Simulation summary

Q: What does r²SCAN+rVV10 give for Eu3(PO4)2 (P-3)?
A: The mass density is 5.02 g cm⁻³, the energy relative to competing phases is 158 meV/atom and the cohesive energy is 5.85 eV per atom.

Task: estimate the r²SCAN+rVV10 result for CsPdCl3 (P63/mmc).
Answer: mass density 4.26 g cm⁻³, energy relative to competing phases 35 meV/atom and cohesive energy 3.23 eV per atom

Task: estimate the r²SCAN result for NbCo2Pd (I4/mmm).
Answer: volume 13.8 A^3/atom

Task: estimate the r²SCAN result for tetragonal LaP$_2$Rh$_2$ (I4/mmm, tetragonal).
Answer: heat of formation -1.18 eV per atom

Task: estimate the r²SCAN result for rhombohedral K$_3$O$_8$Ru$_2$ (R-3m, rhombohedral).
Answer: mass density 3.43 g cm⁻³, energy relative to competing phases -7 meV/atom, cohesive energy 4.30 eV per atom and electronic DOS g(E$_F$) 0.65 per eV per atom

Task: estimate the r²SCAN+rVV10 result for rhombohedral Cl$_3$I$_3$Lu$_2$ (R3, rhombohedral).
Answer: mass density 3.79 g cm⁻³ and cohesive energy 4.21 eV per atom

Q: What does r²SCAN+U give for rhombohedral Co$_3$Ge$_2$LiO$_8$ (R-3m, rhombohedral)?
A: The mass density is 5.45 g cm⁻³, the energy relative to competing phases is 52 meV/atom and the electronic DOS g(E$_F$) is 0.18 per eV per atom.

Q: What does r²SCAN+rVV10 give for Lu2Se3 (P21/m)?
A: The volume is 24.5 A^3/atom.

Q: What does r²SCAN give for rhombohedral C$_2$FeO$_6$Tl (R-3, rhombohedral)?
A: The volume is 12.9 A^3/atom.

Q: What does r²SCAN+rVV10 give for H2S3Cl3F3 (P1)?
A: The magnetic moment per atom is 0.00 Bohr magnetons per atom.

Task: estimate the GGA-PBE result for AuTeI (P21/c).
Answer: volume 37.7 A^3/atom
When it is measured, the volume is 32.36 Å³/atom (diffraction).

Q: What does r²SCAN give for rhombohedral Al$_2$O$_{12}$W$_3$ (R3, rhombohedral)?
A: The calculated band gap E$_g$ is 4.86 eV.

Q: What does r²SCAN+rVV10 give for monoclinic AlAs$_2$KS$_5$ (C2, monoclinic)?
A: The heat of formation is -0.75 eV per atom.

Task: estimate the r²SCAN result for TmCu2Ge2 (I4/mmm).
Answer: heat of formation -0.52 eV per atom

Q: What does GGA-PBE give for NiBe2B2 (P4/mbm)?
A: The G-modulus is 91 GPa and the Young modulus is 236 GPa.

Task: estimate the PET-OMat, harmonic (on a structure that the potential relaxed and DFT didn't) result for trigonal F$_3$Ni (P312, trigonal).
Answer: MLIP-predicted lowest ω$_{opt}$(Γ) (< 0 if imaginary) 150 cm-1, MLIP highest zone-center phonon frequency without the non-analytical correction 575 cm-1, phonon ω$_{min}$ over cell-doubling q (ML potential, < 0 if imaginary) 76 cm-1, largest imaginary phonon frequency from a machine-learning potential (given as negative, 0 if none) 0 cm-1, highest phonon wavenumber calculated with a machine-learning force field 612 cm-1 and MLIP-predicted mean phonon wavenumber 314 cm-1